Computed values

According to DFT-PBE, YPtSb (F-43m) (-1% biaxial strain in the (001) plane) has an atomic volume of 24 Å^3/atom. As measured, unstrained YPtSb (F-43m) has a volume of 23.05 Å³/atom (diffraction). At the MACE-MPA-0 (machine-learned potential) level, Ta6NbC7 (R-3m) (at 6 GPa) shows an atomic volume of 11 Å^3/atom. According to DFT-PBE, Ba<sub>2</sub>ZrTiO<sub>6</sub> (P4/mmm, No. 123) (biaxial ε<sub>∥</sub> = -2.4%, (110) plane) has an atomic volume of 14 Å^3/atom. At the MACE-MPA-0+D3(BJ) (machine-learned potential) level, Mg<sub>2</sub>LaTaO<sub>6</sub> (R-3, No. 148) shows an atomic volume of 13 Å^3/atom. At the SevenNet-0 (machine-learned potential) level, Na<sub>2</sub>H<sub>3</sub>CO<sub>4</sub>F (P2<sub>1</sub>/m, No. 11) (biaxial ε<sub>∥</sub> = -1%, (010) plane) shows an atomic volume of 10 Å^3/atom. At the PET-OMat-S+D3(BJ) (machine-learned potential) level, Rb<sub>2</sub>Pd<sub>3</sub>Se<sub>4</sub> (Fddd, No. 70) (uniaxial [010] strain of +1%) shows an atomic volume of 26 Å^3/atom. At the PBEsol+D3(BJ) level, zincblende zinc sulphide shows an atomic volume of 19 Å^3/atom. In the lab, it shows a volume of 19.78 Å³/atom (diffraction). According to SevenNet-l3i5 (machine-learned potential), Sn<sub>3</sub>Ge<sub>2</sub> (P4/mbm, No. 127) (uniaxial [110] strain of -0.5%) has an atomic volume of 25 Å^3/atom. At the DFT-PBEsol level, CaF<sub>2</sub> (calcium fluoride) (Fm-3m, No. 225) shows an atomic volume of 13 Å^3/atom. As measured, CaF2 (Fm-3m) has a volume of 13.59 Å³/atom (diffraction). According to DFT-PBE, SiHfO<sub>4</sub> (P4/nbm, No. 125) has an atomic volume of 10 Å^3/atom. Experimentally, SiHfO4 (I41/amd) has a volume of 10.73 Å³/atom (diffraction). At the DFT-PBEsol level, WCo<sub>3</sub>GeSi<sub>3</sub> (R3, No. 146) shows an atomic volume of 12 Å^3/atom. At the PET-MAD-S 1.6 (machine-learned potential) level, cooperite (platinum(II) sulfide) (biaxial ε<sub>∥</sub> = -0.75%, (001) plane) shows an atomic volume of 18 Å^3/atom. As measured, unstrained PtS (P42/mmc) has a volume of 18.36 Å³/atom (diffraction).